Simulation summary

When the wet-etch step in which HF in water breaks the In-P bond of the InP cluster model In(OH)₂(H₂O)-PH₂ (2 further explicit waters, etchant at 1 mol/L, a path on which the metal first binds the new group) is calculated with ωB97M-V/C-PCM//B3LYP-D4 (remark: this method missed its lab check; the metal has fewer neighbors than in many solids, so may react far more easily than its film; the metal may hold too few waters; ωB97M-V's barriers on metals are below measured ones), the Gibbs free energy of activation ΔG‡ at 25 °C for the greatest climb from the reactants or any previously reached minimum (whether or not on the path) is 98.2 kJ mol⁻¹ and the log10 k (Eyring, per bond, k in s⁻¹, 25 °C, 1 M etchant) is -4.4.

We ran PBEsol on a single Ag adatom at a B step (with a triangular microfacet) of Al(111) and found that its energy at the lower step edge relative to the terrace is -0.767 eV.

We ran PBEsol on r2SCAN geometries on Be migration by the vacancy mechanism in TaC [Fm-3m] (on Ta's site, paired with a vacancy of Ta, rich limits set by the pure elements or spontaneous vacancies, ignoring other compounds) (remark: the same calculation in r2SCAN missed its lab check; the lowest pair isn't fully relaxed; diffusion in real samples may be far faster) and found that its Q with thermal equilibrium vacancies (Ta-rich limit) is 7.64 eV and its Q with thermal equilibrium vacancies (C-rich limit) is 7.21 eV.

We ran harmonic transition-state theory on rev-vdW-DF2 on the dissociation of adsorbed CH₃OH into adsorbed CH₂OH and H on PF₃-precovered Rh(111) (3.0 PF₃ per nm²) (1.01 nm² cell) (remark: this method missed its lab check on clean surfaces' barriers; any barrier to entering the layer is left out) and found that its log10 of the reactive sticking coefficient at 300 °C, neglecting site blocking by the layer is -2.3.

When ZrO₂ [Pca2₁, orthorhombic] (polar orthorhombic structure, axes b < c < a) is calculated with RPBE, the a-axis lattice constant is 5.388 Å, the cell parameter along the b axis is 5.129 Å and the cell parameter along the c axis is 5.166 Å. Experimentally, ZrO2 (Pca21) has a = 5.26, b = 5.068, c = 5.077 Å (diffraction, on the paper's own axes).

We ran RPBE ΔSCF on r2SCAN+rVV10 geometries on a surface Si atom (bonded to 2 Si and 4 Ti, and to C of the adsorbate; 0.1 Å above the adsorbate-free surface's top heavy atom) beside intact adsorbed CF3 on pristine C54 TiSi₂(001) (coverage 0.64 per nm²) (remark: its lab check passed, but had no case like this; the thin slab distorts; the surface is metastable, as it has a lower form) and found that its Si 2p3/2 binding energy (referenced to the Fermi level, calibrated to one measured line) is 99.54 eV and its silicon 2p3/2 core-electron binding energy shift (ΔCEBE) from the same level in the substrate is 0.47 eV.

We ran B2GP-PLYP-D3(BJ)//ωB97X-D3(BJ) on the gas-phase dissociative ionization e⁻ + Ni(CO)2(NCMe) → Ni(CO)(NCMe) + CO⁺ + 2 e⁻ (NCMe: acetonitrile) (remark: not checked against measurements) and found that its thermochemical threshold E_th(0 K) is 15.30 eV.

When ZnTe (F-43m) with 6.25% of the Te atoms replaced by P (1.1×10²¹ cm⁻³) (periodic array of neutral dopants, at the undoped r2SCAN+rVV10 lattice, no spin-orbit coupling) is calculated with r2SCAN (remark: not checked against measurements), the root-mean-square matrix element for hole scattering by dopants, multiplied by the cell volume, at wavevector transfer 0.73 Å⁻¹ and 0.23 eV from the band edge is 32 eV Å³.